Calculated properties

LiZnC12 [P6/mmm, No. 191]; DFT-PBEsol; elastic constant C33 13.69 GPa; elastic constant C44 0.89 GPa; Poisson's ratio (Hill average) 0.202
InScO3 [P3m1]; PBE+D3(BJ); elastic constant C33 80.93 GPa; elastic constant C44 29.04 GPa; Poisson's ratio (Hill average) 0.374
Al6TeO12 [R-3, No. 148]; DFT-PBEsol; elastic constant C33 339.4 GPa; elastic constant C44 145.9 GPa; Poisson's ratio (Hill average) 0.277; longitudinal speed of sound in a polycrystal 9.067 km/s; transverse speed of sound in a polycrystal 5.038 km/s; elastic Debye temperature 798.9 K
BiSbSe2Te [R3m]; DFT (LDA); elastic constant C33 55.43 GPa; elastic constant C44 33.90 GPa; Poisson's ratio (Hill average) 0.246
hexagonal close-packed Re; DFT-PBE; elastic constant C33 678.8 GPa; elastic constant C44 163.2 GPa; Poisson's ratio (Hill average) 0.295; longitudinal speed of sound in a polycrystal 5.418 km/s; transverse speed of sound in a polycrystal 2.924 km/s; elastic Debye temperature 395.5 K [experiment: C33 = 683 GPa (hcp), C44 = 160.54 GPa (hcp, single crystal, 298 K, adiabatic), Poisson's ratio = 0.26 (polycrystal, 298 K), longitudinal speed of sound = 5.36 km/s (298 K), transverse speed of sound = 2930 m/s (hcp), Debye temperature = 429 K]
ZnSe [P63mc], on the lattice of ZnS; DFT-PBE; elastic constant C33 171.9 GPa; elastic constant C44 18.64 GPa
wurtzite CdTe [P63mc, No. 186]; DFT (LDA); elastic constant C33 77.22 GPa; elastic constant C44 12.40 GPa; Poisson's ratio (Hill average) 0.352; longitudinal speed of sound in a polycrystal 3.302 km/s; transverse speed of sound in a polycrystal 1.579 km/s; elastic Debye temperature 163.8 K [experiment: CdTe (F-43m): Debye temperature = 160 K (calorimetric, limit T to 0 K); CdTe (zincblende, F-43m): Poisson's ratio = 0.41, longitudinal speed of sound = 3.4 km/s (300 K), transverse speed of sound = 1.7 km/s (300 K)]
ThAsTe [P4/nmm]; DFT-PBEsol; elastic constant C33 120.6 GPa; elastic constant C44 44.24 GPa; Poisson's ratio (Hill average) 0.297; longitudinal speed of sound in a polycrystal 3.874 km/s; transverse speed of sound in a polycrystal 2.082 km/s; elastic Debye temperature 232.2 K
SiC [P-6m2, No. 187]; DFT-PBEsol; elastic constant C33 533.9 GPa; elastic constant C44 102.6 GPa; Poisson's ratio (Hill average) 0.188; longitudinal speed of sound in a polycrystal 11.60 km/s; transverse speed of sound in a polycrystal 7.191 km/s; elastic Debye temperature 1064 K [experiment: SiC (phase not stated): longitudinal speed of sound = 12000 m/s (ceramic, sintered, typical value), transverse speed of sound = 7.27 km/s, Debye temperature = 1150 K (300 K); SiC (α, P63mc): Poisson's ratio = 0.14 (ceramic, sintered)]
MgCdHgSe3 [P3m1, No. 156]; DFT-PBEsol; elastic constant C33 76.26 GPa; elastic constant C44 12.74 GPa; Poisson's ratio (Hill average) 0.366; longitudinal speed of sound in a polycrystal 3.494 km/s; transverse speed of sound in a polycrystal 1.606 km/s; elastic Debye temperature 177.8 K
CsBiMo2O8 [P-3m1, No. 164]; DFT-PBEsol; elastic constant C33 24.51 GPa; elastic constant C44 8.94 GPa; Poisson's ratio (Hill average) 0.307; longitudinal speed of sound in a polycrystal 2.933 km/s; transverse speed of sound in a polycrystal 1.547 km/s; elastic Debye temperature 184.3 K
Li4NiHg2Sn [R3m, No. 160]; DFT-PBEsol; elastic constant C33 123.5 GPa; elastic constant C44 22.85 GPa; Poisson's ratio (Hill average) 0.318; longitudinal speed of sound in a polycrystal 3.597 km/s; transverse speed of sound in a polycrystal 1.858 km/s; elastic Debye temperature 246.6 K
Ga2AlP2As [I-4m2, No. 119], keeping the In2AlP2As lattice; DFT-PBEsol; elastic constant C33 78.81 GPa; elastic constant C44 46.31 GPa
α-WC, keeping the WN lattice; DFT-PBEsol; elastic constant C33 974.5 GPa; elastic constant C44 338.1 GPa; Poisson's ratio (Hill average) 0.214; longitudinal speed of sound in a polycrystal 7.358 km/s; transverse speed of sound in a polycrystal 4.436 km/s; elastic Debye temperature 675.6 K [experiment: unstrained WC (P-6m2): C33 = 972 GPa (single crystal, ultrasonic pulse-echo), C44 = 328 GPa (single crystal), Poisson's ratio = 0.194, longitudinal speed of sound = 6.89 km/s (ultrasonic), transverse speed of sound = 4.4 km/s (ceramic, 98.5% dense, sound velocity measurement), Debye temperature = 493 K (calorimetric)]
ZrSSe [P3m1], on the lattice of SnSSe; PBE+D3(BJ); elastic constant C33 35.76 GPa; elastic constant C44 11.35 GPa
Sc2InN3 [P-3m1, No. 164]; DFT-PBEsol; elastic constant C33 381.1 GPa; elastic constant C44 104.8 GPa; Poisson's ratio (Hill average) 0.239; longitudinal speed of sound in a polycrystal 7.942 km/s; transverse speed of sound in a polycrystal 4.653 km/s; elastic Debye temperature 675.9 K
Sc2InAlN4 [P4/mmm, No. 123], keeping the Sc2GaAlN4 lattice; DFT-PBEsol; elastic constant C33 479.2 GPa; elastic constant C44 160.9 GPa; Poisson's ratio (Hill average) 0.243; longitudinal speed of sound in a polycrystal 9.294 km/s; transverse speed of sound in a polycrystal 5.415 km/s; elastic Debye temperature 824.5 K
NaLaZr2O6 [P4/mmm]; DFT-PBE; elastic constant C33 315.6 GPa; elastic constant C44 56.45 GPa; Poisson's ratio (Hill average) 0.293; longitudinal speed of sound in a polycrystal 7.059 km/s; transverse speed of sound in a polycrystal 3.818 km/s; elastic Debye temperature 524.4 K
TaTiSe4 [P-6m2, No. 187]; PBE+D3(BJ); elastic constant C33 63.09 GPa; elastic constant C44 20.10 GPa; Poisson's ratio (Hill average) 0.225
NbSnS4 [P-3m1, No. 164]; r²SCAN+rVV10; elastic constant C33 36.44 GPa; elastic constant C44 11.94 GPa; Poisson's ratio (Hill average) 0.231
wurtzite AlSb [P63mc]; RPBE; elastic constant C33 104.0 GPa; elastic constant C44 24.77 GPa
LiGa2 [P6/mmm, No. 191]; DFT-PBEsol; elastic constant C33 68.74 GPa; elastic constant C44 10.67 GPa; Poisson's ratio (Hill average) 0.343; longitudinal speed of sound in a polycrystal 3.943 km/s; transverse speed of sound in a polycrystal 1.929 km/s; elastic Debye temperature 254.1 K
PbSi5 [P3m1, No. 156]; DFT-PBE; elastic constant C33 136.2 GPa; elastic constant C44 36.55 GPa; Poisson's ratio (Hill average) 0.260; longitudinal speed of sound in a polycrystal 5.311 km/s; transverse speed of sound in a polycrystal 3.023 km/s; elastic Debye temperature 350.0 K
Sc3GaN4 [P4/mmm, No. 123], keeping the Sc3InN4 lattice; DFT-PBE; elastic constant C33 219.3 GPa; elastic constant C44 142.5 GPa; Poisson's ratio (Hill average) 0.191; longitudinal speed of sound in a polycrystal 8.085 km/s; transverse speed of sound in a polycrystal 4.995 km/s; elastic Debye temperature 717.6 K